r²SCANh run on Ba3WO6 (tribarium tungstate) [Fm-3m] finished: cell volume per atom = 17.2 A^3/atom
r²SCAN+U+rVV10 run on TiGeO4 [Cmmm] finished: cell volume per atom = 9.8 A^3/atom
r2SCAN run on Sc6Co5 [Immm] finished: cell volume per atom = 16.6 A^3/atom
r2SCAN run on NaHg2In2 [I4/mmm] finished: cell volume per atom = 27.1 A^3/atom
r²SCAN+rVV10 run on RbErO2 [R-3m] finished: cell volume per atom = 16.4 A^3/atom [observed: volume 16.66 Å³/atom (diffraction)]
r2SCAN run on Zn2TeO5 [Pna2_1] finished: cell volume per atom = 11.1 A^3/atom
r2SCAN run on La4OsSi [C2/c] finished: cell volume per atom = 29.6 A^3/atom
r2SCAN run on Cd3SeS2 [Imm2] finished: cell volume per atom = 26.5 A^3/atom
r²SCAN+U run on beta-copper(II) pyroarsenate finished: cell volume per atom = 12.3 A^3/atom [observed: Cu2As2O7 (C2/c): volume 12.40 Å³/atom (293 K, diffraction)]
r2SCAN run on Ca5VN5 [Pbcm] finished: cell volume per atom = 15.3 A^3/atom [observed: volume 15.46 Å³/atom (295 K, diffraction)]
r2SCAN run on Sc6OsSb2 [P-62m] finished: cell volume per atom = 22.4 A^3/atom
r2SCAN run on Mg2ZnO3 [Immm] finished: cell volume per atom = 9.4 A^3/atom
r²SCANh run on La3AlSe6 [Cmc21] finished: cell volume per atom = 29.6 A^3/atom
r²SCAN+rVV10 run on In3PTe3 [Pmn2_1] finished: cell volume per atom = 32.7 A^3/atom
r2SCAN run on GeAs4O12 [Pbcn] finished: cell volume per atom = 12.6 A^3/atom
vdW-DF-cx run on hexagonal Al4SiC4 finished: cell volume per atom = 11.3 A^3/atom [observed: volume 11.20 Å³/atom (298 K, diffraction)]
r²SCAN+rVV10 run on Y2CS [R-3m] finished: cell volume per atom = 18.9 A^3/atom
r2SCAN run on ScHfSn [P4/nmm] finished: cell volume per atom = 23.3 A^3/atom
r2SCAN run on Bi10Te3 [R-3m] finished: cell volume per atom = 35.6 A^3/atom
r2SCAN run on MgCu2 [Fd-3m] finished: cell volume per atom = 14.0 A^3/atom [observed: volume 14.42 Å³/atom (diffraction)]
r²SCAN+rVV10 run on Cs2In4O7 [P-31m] finished: cell volume per atom = 16.1 A^3/atom
PBEsol run on Li5Ag [C2/m] finished: cell volume per atom = 17.2 A^3/atom
r2SCAN run on Zr4CuAs [I422] finished: cell volume per atom = 19.5 A^3/atom
r2SCAN run on MoOF3 (molybdenum oxytrifluoride) [P2_1/c] finished: cell volume per atom = 14.2 A^3/atom
r2SCAN run on Tl2CeCu2Se4 [C2/m] finished: cell volume per atom = 25.4 A^3/atom
r²SCAN+rVV10 run on C14 MgIr2 finished: cell volume per atom = 16.0 A^3/atom [observed: volume 16.17 Å³/atom (diffraction)]
r2SCAN run on ZrFe4Si2 [Pnnm] finished: cell volume per atom = 13.4 A^3/atom
PBEsol run on russellite BWO finished: cell volume per atom = 13.6 A^3/atom [observed: volume 13.55 Å³/atom (diffraction)]
r²SCAN+rVV10 run on Cu2BeSiTe4 [I-4] finished: cell volume per atom = 24.7 A^3/atom
r2SCAN run on Sc3TaN4 [Cmmm] finished: cell volume per atom = 11.0 A^3/atom
r2SCAN run on LaPdTl [P-62m] finished: cell volume per atom = 24.6 A^3/atom [observed: volume 24.02 Å³/atom (diffraction)]
r²SCAN+rVV10 run on Bi8Se7 [P-3m1] finished: cell volume per atom = 30.3 A^3/atom